zinc blende GaN, +2.25% uniaxial strain along [111] by PBE (remark: without LO-TO splitting) -> highest zone-center phonon 508 cm-1 [experiment: unstrained GaN (F-43m): highest zone-centre phonon 552 cm⁻¹]
SnHfPb2O6 (Pmm2), +1% biaxial strain in the (010) plane by HSE06@PBE -> calculated band gap 3.9 eV
ordered MnPS1.5Se1.5 (R3), +3% biaxial strain in the (0001) plane by rev-vdW-DF2 -> largest spin moment on one atom 4.191 μB, energy relative to the unstrained cell 13.66 meV/atom, mean in-plane stress, positive in tension 3.348 GPa [experiment: unstrained MnPS1.5Se1.5 (alloy, layered rhombohedral, MnPSe3 type, R-3): ordered moment 4.37 μB (for Mn, 15 K, neutron magnetic PDF)]
beta-Sn3N4 (P63/m) by PET-MAD-S 1.6 (machine-learned potential) -> bulk modulus 117 GPa [experiment: Sn3N4 (γ, spinel, Fd-3m): bulk modulus 149 GPa (equation of state)]
TiN, +1.6% uniaxial strain along [111], other dimensions held by r2SCAN -> density of states within about 0.2 eV of the Fermi level 0.406 states/eV per atom, mean Fermi velocity 7.290 10⁵ m/s
WTiLi2O6 (R3) by PBE -> lattice constant a 5.111 Å, lattice constant c 13.71 Å, density 5.486 g/cm³, mean distance to the nearest neighbour 1.891 Å
CrCTe (Pmn21), -1% biaxial strain in the (010) plane by PBE -> lattice constant a 3.359 Å, lattice constant b 4.756 Å, lattice constant c 5.731 Å, density 6.950 g/cm³, mean distance to the nearest neighbour 2.076 Å, shortest distance from C to its first shell of neighbours 2.028 Å
AlN (P63/mmc) by PBE+rVV10L -> calculated smallest direct gap 2.556 eV [experiment: AlN (F-43m): smallest direct gap 5.93 eV (film, spectroscopic ellipsometry)]
InSc4Y3N8 (Pm), at 1.5 GPa by HSE06 -> calculated band gap 1.5 eV
Ba2ZrSnO6 (P4/mmm), -1% uniaxial strain along [110] by PBEsol -> volume 14 Å³/atom
ZnPb2H6 (I4/mmm) by PBEsol -> lowest optical phonon at the zone centre (negative if imaginary) -102.2 cm⁻¹
TaSiC2 (P3m1) by MACE-MPA-0 (machine-learned potential) -> bulk modulus 169 GPa
GaCoCdO4 (Pnma) by PBE+U -> largest spin moment on one atom 0.000 μB
ZnCuO2 (P3m1), at 12 GPa by PBE (remark: doubtful: it includes the strain energy of another functional's geometry) -> enthalpy relative to the Cm structure -12.09 meV/atom
BaSrTi2O6 (Imm2), +1.5% biaxial strain in the (001) plane by PBEsol -> volume 13 Å³/atom
IrP4 (Immm) by LDA -> density of states within about 0.2 eV of the Fermi level 0.275 states/eV per atom